Simulation summary

1. Rb2HfCl4Br2 (I4/mmm): r2SCAN0 calculated bandgap energy 5.91 eV
2. LaNi2PC (Cmcm), on the lattice of LaNi2PN: HISS+SOC calculated bandgap energy 0.00 eV
3. 6H-SiC (P63mc), +2.4% biaxial strain in the (0001) plane: evGW0@PBEsol calculated bandgap energy 2.76 eV; vs measured: unstrained SiC (6H, P63mc): band gap = 3.0 eV (indirect)
4. RuAl (P2/m): hybrid DFT (HSE06) calculated bandgap energy 0.00 eV; vs measured: RuAl (Pm-3m): band gap = 0 eV (metallic, no gap)
5. ordered Cd0.2Zn0.8Se0.4Te0.6 (R3m), uniaxial [1-100] strain of -1%: hybrid DFT (HSE06) calculated bandgap energy 1.06 eV
6. HfZrRu2Sn2 (P-4m2): DFT (r2SCAN) calculated bandgap energy 0.00 eV
7. Sc2AsTe (P6_3/mmc): hybrid DFT (HSE06) calculated bandgap energy 0.00 eV
8. YNi4Sn (Cmmm): BLYP calculated bandgap energy 0.00 eV
9. Zr4RuCu (Cmmm): HISS calculated bandgap energy 0.00 eV
10. ordered Hg0.25Zn0.75S (Amm2): HISS+SOC calculated bandgap energy 2.67 eV
11. SnMoS2Se2 (P-6m2), using the TiMoS2Se2 cell parameters: DFT (PBEsol) calculated bandgap energy 0.18 eV
12. SnS2 (I4/mcm): DFT-LDA calculated bandgap energy 0.00 eV; vs measured: SnS2 (berndtite, P-3m1): band gap = 2.1 eV
13. Li4AgCl5 (R3m), uniaxial [1-100] strain of -2%: hybrid DFT (HSE06) calculated bandgap energy 4.21 eV
14. Pb3CdSTe3 (R3m): r2SCAN0 calculated bandgap energy 1.64 eV
15. InAlSb2 (R3m): hybrid DFT (HSE06) calculated bandgap energy 1.07 eV
16. BaFe2PAs (I4mm), uniaxial [100] strain of -0.75%: hybrid DFT (HSE06) calculated bandgap energy 0.00 eV
17. AgSO4 (P-1), +1.5% biaxial strain in the (010) plane: AM05 calculated bandgap energy 0.00 eV
18. Pd2CuSn (I4/mmm), -4.5% biaxial strain in the (010) plane, other dimensions held: hybrid DFT (HSE06) calculated bandgap energy 0.00 eV
19. BNbO4 (F-43m), biaxially strained by -1% in the (001) plane: HSEsol calculated bandgap energy 6.01 eV
20. hexagonal HgO: BLYP+D3 calculated bandgap energy 0.61 eV; vs measured: HgO (Pnma): band gap = 2.19 eV (powder, photoconductivity)
21. Na2LiAg3C6 (R32): BLYP calculated bandgap energy 2.48 eV
22. CoC2N2SeS (Cm): N12-SX (remark: doubtful: the run may have ended in a false, metastable or unconverged electronic or spin state) calculated bandgap energy 1.87 eV
23. SbInO3 (R3c): r2SCAN50 (remark: doubtful) calculated bandgap energy 7.69 eV
24. CaMg2Hg2 (I4/mmm): hybrid DFT (HSE06) calculated bandgap energy 0.00 eV
25. BaPtIrGe2 (I-4m2): HSE03+SOC calculated bandgap energy 0.00 eV
26. ordered Zr0.5Ti0.5SiO4 (C222): r2SCANh calculated bandgap energy 3.60 eV
27. Ge (R-3m): vdW-DF calculated bandgap energy 0.00 eV
28. Zr3VN4 (Pmm2), on the lattice of Zr3TiN4: PBEsol+DMFT calculated bandgap energy 0.00 eV
29. ScMoSnN (P-6m2): rSCAN calculated bandgap energy 0.00 eV
30. Ba2LaRuO6 (R-3), +2% uniaxial strain along [11-20]: hybrid DFT (HSE06) (remark: not the ground state) calculated bandgap energy 2.19 eV
31. Hg2SiSe2S2 (P1): r2SCANh calculated bandgap energy 1.87 eV
32. Sn3H12GaN (R3m): HSE06+D3 calculated bandgap energy 4.71 eV